Computed values

## WC-type MoN [P-6m2]
SevenNet-0 (machine-learned potential) results
cell volume per atom: 10.3 Å³ per atom
observed: MoN (P63mc): volume = 10.01 Å³/atom (diffraction)

## zinc-blende GaN [F-43m, #216]
PBEsol results
cell volume per atom: 11.4 Å³ per atom
observed: GaN (P63mc): volume = 11.52 Å³/atom (diffraction)

## Ba3TaTi2O9 [P4/mmm, #123], at 6 GPa
r2SCAN results
cell volume per atom: 12.8 Å³ per atom

## HfPtSi [Pnma]
CHGNet 0.3.0 (machine-learned potential) results
remark: doubtful: it relaxed to a cell whose proportions differ from the given one's by over 8%
cell volume per atom: 16.5 Å³ per atom
observed: volume = 15.91 Å³/atom (diffraction)

## Sb2STe2 [R3m, #160], +1% biaxial strain in the (0001) plane
PET-MAD-S 1.6+D3(BJ) (machine-learned potential) results
cell volume per atom: 29.8 Å³ per atom

## Si3CO8 [C2/m, #12], at 12 GPa
MACE-MPA-0+D3(BJ) (machine-learned potential) results
cell volume per atom: 7.5 Å³ per atom

## ordered W0.75Mo0.25O3 [I4mm, #107], -2.4% uniaxial strain along [110]
r2SCAN results
cell volume per atom: 14.0 Å³ per atom

## SnGe3 [P-4m2], -1% biaxial strain in the (100) plane
optB88-vdW results
cell volume per atom: 26.9 Å³ per atom

## ordered In0.5Ga0.5P [Cm, #8], at 0.5 GPa
PET-OMAD-S (machine-learned potential) results
cell volume per atom: 22.5 Å³ per atom

## Rb4ZrSe4 [P-43m, #215], +1% biaxial strain in the (110) plane
PBEsol results
cell volume per atom: 37.3 Å³ per atom

## SnSi5 [P3m1]
PBEsol results
cell volume per atom: 22.2 Å³ per atom

## YInAl2N4 [P2/m, #10]
PBEsol results
cell volume per atom: 10.8 Å³ per atom

## HfN [Fm-3m, #225], at 9 GPa
revPBE results
cell volume per atom: 11.4 Å³ per atom
observed: HfN (Fm-3m) at ambient pressure: volume = 11.53 Å³/atom (diffraction)

## HfZr3O8 [P-42m], -2% biaxial strain in the (110) plane
PET-OMat-S (machine-learned potential) results
cell volume per atom: 11.2 Å³ per atom

## Cs3CoF6 [Fm-3m]
r2SCAN results
remark: not the ground state
cell volume per atom: 20.9 Å³ per atom

## Fe9PtPdNi [Amm2]
EAM (force field) results
cell volume per atom: 12.1 Å³ per atom

## Sc2O3 [R-3c, #167], -2% uniaxial strain along [1-100]
rigid-ion Morse (force field) results
cell volume per atom: 11.7 Å³ per atom
observed: unstrained Sc2O3 (Ia-3): volume = 11.80 Å³/atom (diffraction)

## TiGe [F-43m, #216]
PBEsol results
cell volume per atom: 23.9 Å³ per atom

## Ca2CdSnCl8 [P4mm, #99]
PBE+D3(BJ) results
cell volume per atom: 27.3 Å³ per atom

## In3NPAs [P3m1, #156]
PET-OMAD-S (machine-learned potential) results
cell volume per atom: 22.8 Å³ per atom

## RbAgF3 [Pm-3m, #221], started as Cmmm
PBE results
cell volume per atom: 17.6 Å³ per atom
observed: RbAgF3 (I4/mcm): volume = 16.94 Å³/atom (diffraction)

## GeO2 [Pccn]
PBE results
cell volume per atom: 16.7 Å³ per atom
observed: GeO2 (P42/mnm): volume = 9.26 Å³/atom (diffraction)

## InAlO3 [R32, #155]
PBEsol results
cell volume per atom: 10.6 Å³ per atom

## ordered W0.25Mo0.75S2 [Cm, #8], +1% uniaxial strain along [010]
GFN1-xTB (tight binding) results
remark: doubtful: it relaxed to a cell whose proportions differ from the given one's by over 8%
cell volume per atom: 17.5 Å³ per atom

## MoTe2 [Pa-3, #205]
PBE results
cell volume per atom: 25.8 Å³ per atom
observed: MoTe2 (P63/mmc): volume = 24.96 Å³/atom (diffraction)

## Ho3Fe4Ga2Si2 [Immm]
PBE results
cell volume per atom: 16.9 Å³ per atom

## Cs2SeBr6 [Fm-3m, #225], +0.5% biaxial strain in the (001) plane
PET-OMat-S (machine-learned potential) results
cell volume per atom: 38.9 Å³ per atom

## ordered Ga0.5Al0.5As0.25Sb0.75 [P-4m2, #115]
MACE-MPA-0 (machine-learned potential) results
cell volume per atom: 28.3 Å³ per atom

## θ-CuGa2 [P4/mmm], -1.5% biaxial strain in the (001) plane
r2SCAN results
cell volume per atom: 15.0 Å³ per atom
observed: unstrained CuGa2 (P4/mmm): volume = 15.59 Å³/atom (diffraction)

## PbSn [R-3m, #166], started as CuPt type
PBEsol results
cell volume per atom: 28.3 Å³ per atom

## NaSb [Fd-3m, #227]
PET-OMat-S (machine-learned potential) results
cell volume per atom: 28.2 Å³ per atom
observed: NaSb (P21/c): volume = 29.80 Å³/atom (diffraction)

## ordered GaAs0.4Sb0.6 [R3m, #160], -1.5% uniaxial strain along [0001]
PBE results
cell volume per atom: 27.3 Å³ per atom